- BeAl2S4 [I-42m, #121]: DFT (r2SCAN) atomic volume 19.2 Å^3/atom
- Mo2O5 [I-4, #82]: r2SCAN+U elastic shear modulus 56 GPa, Young modulus 148 GPa
- VCoSi [Pnma]: DFT (r2SCAN) site magnetic moment (max.) 1.05 μB, J_s 0.00 T, E(lowest non-FM order) − E(FM) -29 meV per magnetic atom
- LiCdAs [P4/nmm, #129]: hybrid DFT (HSE06) theoretical minimum vertical gap between the valence and conduction bands 0.63 eV
- MgSn2O5 [Cmcm]: the RPA on a reaction (on r2SCAN's orbitals, with some energies from r2SCAN) (remark: from its rivals) average potential for lithium uptake down to 1.5 V in the random phase approximation 2.00 V
- HfZr2C2 [C2/c, #15]: DFT (r2SCAN) E_f -0.85 eV per atom
- WCoB(210) surface [Pnma, #62], spin polarisation off: DFT (r2SCAN) E_vac − E_F 5.01 eV
- AgFe(SeO4)2 [C2/m], (112) surface: r2SCAN+U specific surface energy 0.36 J m⁻²
- Sr3CaS4 [Cmmm], (201) surface: DFT (r2SCAN) specific surface energy 0.46 J m⁻²
- C5H10N2F2 [C2/c]: r2SCAN+rVV10 magnetization M 0.00 μ_B/atom
- Sr4SbAsO [I4mm, #107]: hybrid DFT (HSE06) theoretical bandgap 1.74 eV
- MgTaN2(001) surface [I41/amd, #141]: DFT (r2SCAN) specific surface energy 1.34 J m⁻²
- Si2C6H18S [C2/c, #15]: DFT (r2SCAN) crystallographic density D_x 1.00 g/cm³, E_hull (compound itself excluded from the hull) 18 meV per atom, E_coh 3.98 eV per atom
- ordered AgTe0.5S1.5 [Cc, #9]: r2SCAN+rVV10 compression modulus 31 GPa
- YZn10Al2 [Fmmm, #69]: derived from VASP (r2SCAN) and from the RPA on formation and cohesion (on r2SCAN's orbitals) absolute difference between the RPA and DFT formation energies 0.021 eV per atom
- Mg3WN4 [Pmn21, #31]: DFT (r2SCAN) crystallographic density D_x 5.05 g/cm³, E_hull (compound itself excluded from the hull) -153 meV per atom, E_coh 5.11 eV per atom
- Cs3SbH2 [Pnma, #62]: hybrid DFT (HSE06) theoretical bandgap 2.14 eV
- CdIn4As4Se [R3m], (11-20) surface: r2SCAN+rVV10 E_vac − E_VBM 5.22 eV
- Co3Ga2Sb2 [Immm, #71]: DFT (r2SCAN) crystallographic density D_x 8.67 g/cm³, E_hull (compound itself excluded from the hull) 259 meV per atom, E_coh 3.47 eV per atom, DOS at E_F 0.38 per eV per atom
- Gd3Pd4Zn4 [Immm, #71]: r2SCAN, harmonic lowest zone-center optical phonon frequency from r2SCAN (imaginary modes shown as negative) 55 cm⁻¹, highest Γ-point phonon frequency without LO-TO splitting (r2SCAN) 202 cm⁻¹, lowest r2SCAN phonon frequency at zone-boundary points q = G/2 (negative if imaginary) 4 cm⁻¹, frequency of the most unstable phonon mode from r2SCAN (negative, or 0 if all modes are stable) 0 cm⁻¹, maximum phonon frequency (r2SCAN) 216 cm⁻¹, average phonon frequency ⟨ω⟩ calculated with r2SCAN 115 cm⁻¹
- CaGeTe2 [Pm, #6]: DFT (r2SCAN) compression modulus 33 GPa
- A-type Y2O3 [P-3m1, #164]: diffusion Monte Carlo on cohesion (with LDA's fixed nodes) E_coh (DMC) 7.21 eV per atom; vs lab value: Y2O3 (cubic, Ia-3): cohesive energy = 7.2726 eV per atom (0 K)
- AgZn2AlS4 [I-42m, #121]: DFT (r2SCAN) mean linear thermal expansion coefficient at room temperature within the full quasi-harmonic approximation (r2SCAN) 7.1 ppm/K, percentage of the positive CTE contribution offset by negative-Grüneisen modes at room temperature (r2SCAN) 8 %
- LaPdSb2 [P4/nmm]: rev-vdW-DF2 E_f -0.89 eV per atom
- KEr2CuSe4 [Cmcm, #63]: derived from DFT (r2SCAN) (remark: 4f levels left out) r²SCAN bandgap before the G₀W₀ correction 1.14 eV
- Mn6SbO12 [P-1, #2]: hybrid DFT (HSE06) site magnetic moment (max.) 3.33 μB, J_s 1.37 T, E(lowest non-FM order) − E(FM) 6 meV per magnetic atom
- SrIr3Ge2 [P6/mmm, #191]: DFT (r2SCAN) atomic volume 17.7 Å^3/atom
- Y3Os(101) surface [Pnma, #62]: DFT (r2SCAN) specific surface energy 1.18 J m⁻²
- Ge2Te3 [R-3m, #166]: vdW-DF-cx E_f -0.04 eV per atom
- Ruddlesden-Popper Sr2SnO4 [I4/mmm], (110) surface: DFT (r2SCAN) specific surface energy 1.07 J m⁻²
- ordered Hg0.2Cd0.8Te [R3m, #160]: G0W0@r2SCAN lowest direct E_g^QP (G0W0 from r2SCAN) 1.11 eV, lowest direct bandgap relative to the fundamental bandgap (one-shot GW from r2SCAN) 0.00 eV; vs lab value: Hg0.2Cd0.8Te (alloy, F-43m): band gap = 1.05 eV (300 K, optical transmission)
- ZnBe2Te3 [Cc, #9]: HSE06+D3 theoretical bandgap 2.61 eV